We ran PET-MAD-S 1.6 (machine-learned potential) on double perovskite Ca2FeMoO6 (+3% biaxial strain in the (010) plane) and found that its energy relative to the unstrained cell is 17.65 meV/atom and its mean in-plane stress, positive in tension is 8.314 GPa.
We ran LDA on PtTe2 (P-3m1) and found that its bulk modulus is 74 GPa.
We ran HSE06@PBE on ε-molybdic anhydride and found that its theoretical smallest direct gap is 4.282 eV. In the lab, MoO3 (orthorhombic alpha-MoO3, Pnma) shows a smallest direct gap of 3.2 eV (nanostructure, diffuse reflectance spectroscopy).
When Al2InN3 (P-3m1) is calculated with LDA, the hole mass (harmonic mean over directions) is 0.651 m_e.
We ran PBE+D3(BJ) on V2S3Te (P3m1) and found that its density of states within about 0.2 eV of the Fermi level is 0.605 states/eV per atom, its spin polarisation near the Fermi level is -46.17 % and its largest spin moment on one atom is 0.763 μB.
When ordered Sc0.5In0.5N (P-6m2) (+3.6% uniaxial strain along [0001], other dimensions held) is calculated with r2SCANh, the theoretical smallest direct gap is 1.466 eV.
We ran rev-vdW-DF2 on Sn2Si4C3Ge3 (P3m1) (+2.4% biaxial strain in the (0001) plane) and found that its volume is 18.2 Å³/atom.
We ran PBE+D3(BJ) on SrHgPBr (Pmm2) (+1% uniaxial strain along [010]) (remark: without LO-TO splitting) and found that its highest zone-center phonon frequency is 332 cm-1.
We ran MACE-MPA-0 (machine-learned potential) on Ta4VC5 (C2/m) and found that its formation energy is -0.60 eV/atom.
We ran optB88-vdW on TaW3 (Ama2) and found that its formation energy is 0.05 eV/atom.
We ran LDA on LaIn3 (Pm-3m) and found that its volume is 25.2 Å³/atom.
When SrCaTi2O6 (Cmmm) (on the lattice of SrCaZr2O6) is calculated with PBE+U (remark: doubtful), the mean electron effective mass is 0.88 m_e.